{"compound": "Hf₂ZrTiO₈", "space_group": "P4̄2m", "system": "Nb at the Ti position (Nb_Ti), 1 in 4", "method": "hybrid DFT (HSE06)", "calculated widest band gap in the vicinity of the Fermi level [eV]": 3.255, "calculated HOMO-LUMO gap [eV]": 1.856, "M_tot per cell [μ_B]": 1, "maximum local spin moment [μ_B]": 0.552}
{"compound": "double perovskite MgLa₂GeO₆", "system": "Bi at the Ge position (Bi_Ge), 1 in 7", "method": "HISS", "calculated widest band gap in the vicinity of the Fermi level [eV]": 3.164, "calculated HOMO-LUMO gap [eV]": 1.782, "M_tot per cell [μ_B]": 1, "maximum local spin moment [μ_B]": 0.216}
{"compound": "SnGe6S3Te4", "space_group": "Cm", "system": "neutral Ge vacancy (3-fold site), 28-atom cell", "method": "hybrid DFT (HSE06)", "calculated widest band gap in the vicinity of the Fermi level [eV]": 0.484, "calculated HOMO-LUMO gap [eV]": 0.000}
{"compound": "MgHgS₂", "space_group": "I4̄2d", "method": "N12", "calculated widest band gap in the vicinity of the Fermi level [eV]": 1.506, "calculated HOMO-LUMO gap [eV]": 1.506}
{"compound": "Ga5AlAs6", "space_group": "P31m", "system": "neutral Ga-on-As antisite (site 2 of 3), 36-atom cell", "method": "r2SCAN+rVV10", "calculated widest band gap in the vicinity of the Fermi level [eV]": 0.511, "calculated HOMO-LUMO gap [eV]": 0.000}
{"compound": "Cs₂GeCl₅Br", "space_group": "I4mm", "system": "I at the Br position (I_Br), 1 in 4", "method": "DFT (PBEsol)", "calculated widest band gap in the vicinity of the Fermi level [eV]": 2.631, "calculated HOMO-LUMO gap [eV]": 1.436}
{"compound": "In₅Al₂N₂P₅", "space_group": "Imm2", "system": "neutral P antisite on the N site (P_N) (next to 2 Al and 2 In), 28-atom cell", "method": "GW (G0W0@r2SCAN)", "calculated widest band gap in the vicinity of the Fermi level [eV]": 0.825, "calculated HOMO-LUMO gap [eV]": 0.825}
{"compound": "Hg₂Zn₄S₅Se", "space_group": "P3m1", "method": "hybrid DFT (HSE06)", "calculated widest band gap in the vicinity of the Fermi level [eV]": 1.679, "calculated HOMO-LUMO gap [eV]": 1.679}
{"compound": "Gd₂Nb₂PO₇", "space_group": "P1", "system": "middle pair", "method": "hybrid DFT (HSE06)", "calculated widest band gap in the vicinity of the Fermi level [eV]": 1.873, "calculated HOMO-LUMO gap [eV]": 1.873, "M_tot per cell [μ_B]": 28, "maximum local spin moment [μ_B]": 6.848}
{"compound": "UPb2TeO8", "space_group": "P21/c", "system": "neutral O vacancy (site 3 of 4), 24-atom cell", "method": "DFT (r2SCAN)", "remark": "doubtful", "calculated widest band gap in the vicinity of the Fermi level [eV]": 0.931}
{"compound": "CdZn₄O₅", "space_group": "Imm2", "system": "S at the O position (S_O) (next to 2 Cd and 2 Zn), 1 in 15", "method": "hybrid DFT (HSE06)", "calculated widest band gap in the vicinity of the Fermi level [eV]": 1.809, "calculated HOMO-LUMO gap [eV]": 1.809}
{"compound": "RbAg₃CdC₆N₆", "space_group": "P312", "method": "DD-RSH-CAM", "calculated widest band gap in the vicinity of the Fermi level [eV]": 5.775, "calculated HOMO-LUMO gap [eV]": 5.775}
{"compound": "BeHgGeSe₄", "space_group": "I4̄", "system": "Sb at the Ge position (Sb_Ge), 1 in 5", "method": "RS-DDH", "remark": "doubtful: a hybrid seldom loses a moment, so this one has probably kept a false state from its start", "calculated widest band gap in the vicinity of the Fermi level [eV]": 1.069, "calculated HOMO-LUMO gap [eV]": 0.000, "M_tot per cell [μ_B]": 0.000, "maximum local spin moment [μ_B]": 0.000}
{"compound": "In₃GaSe₂S₂", "space_group": "Pm", "method": "DFT (LDA)", "calculated widest band gap in the vicinity of the Fermi level [eV]": 0.375, "calculated HOMO-LUMO gap [eV]": 0.375}
{"compound": "Cd₅ZnS₄Se₂", "space_group": "Cm", "system": "neutral Cd vacancy (V_Cd) (site 2 of 5), 24-atom cell", "method": "hybrid DFT (HSE06)", "calculated widest band gap in the vicinity of the Fermi level [eV]": 1.295, "calculated HOMO-LUMO gap [eV]": 0.000, "maximum local spin moment [μ_B]": 0.409}
{"compound": "In₃Al₃PAs₅", "space_group": "R3", "method": "r2SCANh", "calculated widest band gap in the vicinity of the Fermi level [eV]": 1.783, "calculated HOMO-LUMO gap [eV]": 1.783}
{"compound": "chalcopyrite zinc germanium diarsenide", "system": "Ta at the Ge position (Ta_Ge), 10% Ta", "method": "hybrid DFT (HSE06)", "calculated widest band gap in the vicinity of the Fermi level [eV]": 0.887, "calculated HOMO-LUMO gap [eV]": 0.887, "M_tot per cell [μ_B]": 1, "maximum local spin moment [μ_B]": 0.562, "experimental value": "undoped ZnGeAs2 (I-42d): band gap = 1.15 eV"}
{"compound": "Mg₂OS", "space_group": "Pmmn", "system": "neutral S self-interstitial (Sᵢ), 32-atom cell", "method": "DD-r2SCANH", "calculated widest band gap in the vicinity of the Fermi level [eV]": 5.171, "calculated HOMO-LUMO gap [eV]": 5.171}
{"compound": "CdHg2Zn2Se5", "space_group": "Cm", "system": "Al substituting for Zn (site 1 of 2), 1 in 6", "method": "hybrid DFT (HSE06)", "calculated widest band gap in the vicinity of the Fermi level [eV]": 0.449, "calculated HOMO-LUMO gap [eV]": 0.000}
{"compound": "KIrS2", "space_group": "R3m", "system": "As substituting for S (site 1 of 2), 1 in 14", "method": "SG4", "calculated widest band gap in the vicinity of the Fermi level [eV]": 1.025, "calculated HOMO-LUMO gap [eV]": 0.000}
{"compound": "Ca₂BiSbO₆", "space_group": "R3", "system": "Pb at the Bi position (Pb_Bi), 1 in 4", "method": "hybrid DFT (HSE06)", "calculated widest band gap in the vicinity of the Fermi level [eV]": 2.044, "calculated HOMO-LUMO gap [eV]": 0.926, "M_tot per cell [μ_B]": 1, "maximum local spin moment [μ_B]": 0.257}
{"compound": "IrTe₆I₃", "space_group": "R3̄c", "system": "Br at the I position (Br_I), 1 in 12", "method": "DFT (LDA)", "calculated widest band gap in the vicinity of the Fermi level [eV]": 0.879, "calculated HOMO-LUMO gap [eV]": 0.879}
{"compound": "MnSe₂O₅", "space_group": "C2/c", "system": "neutral Mn vacancy (V_Mn), 32-atom cell", "method": "HSE12s", "calculated widest band gap in the vicinity of the Fermi level [eV]": 2.816, "calculated HOMO-LUMO gap [eV]": 2.816, "M_tot per cell [μ_B]": 13, "maximum local spin moment [μ_B]": 4.472}
{"compound": "Sr2SnO4", "space_group": "Cmce", "system": "Na substituting for Sr, 1 in 8", "method": "DFT (PBEsol)", "calculated widest band gap in the vicinity of the Fermi level [eV]": 2.897, "calculated HOMO-LUMO gap [eV]": 0.000, "experimental value": "undoped Sr2SnO4 (Cmce): optical gap = 4.6 eV (roughly, at an unstated temperature, by optical absorption)"}
{"compound": "GaS (gallium monosulfide)", "space_group": "Pnnm", "method": "DD-RSH-CAM", "calculated widest band gap in the vicinity of the Fermi level [eV]": 2.963, "calculated HOMO-LUMO gap [eV]": 2.963, "experimental value": "GaS (β): band gap = 2.5 eV (indirect)"}
{"compound": "Sc₅Al₃N₈", "space_group": "P4̄", "method": "B3PW91", "calculated widest band gap in the vicinity of the Fermi level [eV]": 4.079, "calculated HOMO-LUMO gap [eV]": 4.079}
{"compound": "Na3POS3", "space_group": "Cmc21", "method": "DFT (PBEsol)", "calculated widest band gap in the vicinity of the Fermi level [eV]": 2.859, "calculated HOMO-LUMO gap [eV]": 2.859}
{"compound": "ZrTiSn₂Se₈", "space_group": "P3m1", "method": "HSE06+D3(BJ)", "calculated widest band gap in the vicinity of the Fermi level [eV]": 0.770, "calculated HOMO-LUMO gap [eV]": 0.770}
{"compound": "aluminate sodalite Cd₄Al₆O₁₂S", "system": "neutral O vacancy (V_O), 46-atom cell", "method": "GW (G0W0@r2SCAN)", "calculated widest band gap in the vicinity of the Fermi level [eV]": 4.064, "calculated HOMO-LUMO gap [eV]": 4.064}
{"compound": "CaSn₂O₄", "space_group": "Imma", "system": "Na at the Ca position (Na_Ca), 12.5% Na", "method": "hybrid DFT (HSE06)", "remark": "doubtful: a missing or small moment may come from starting with too little spin, or none", "calculated widest band gap in the vicinity of the Fermi level [eV]": 2.293, "calculated HOMO-LUMO gap [eV]": 0.000}
{"compound": "CaPdO₃", "space_group": "P6₃22", "system": "Sr at the Ca position (Sr_Ca), 1 in 6", "method": "hybrid DFT (HSE06)", "calculated widest band gap in the vicinity of the Fermi level [eV]": 3.268, "calculated HOMO-LUMO gap [eV]": 3.268}
{"compound": "Ge₂Sb₄STe₇", "space_group": "Pm", "method": "DFT (LDA)", "calculated widest band gap in the vicinity of the Fermi level [eV]": 0.238, "calculated HOMO-LUMO gap [eV]": 0.238}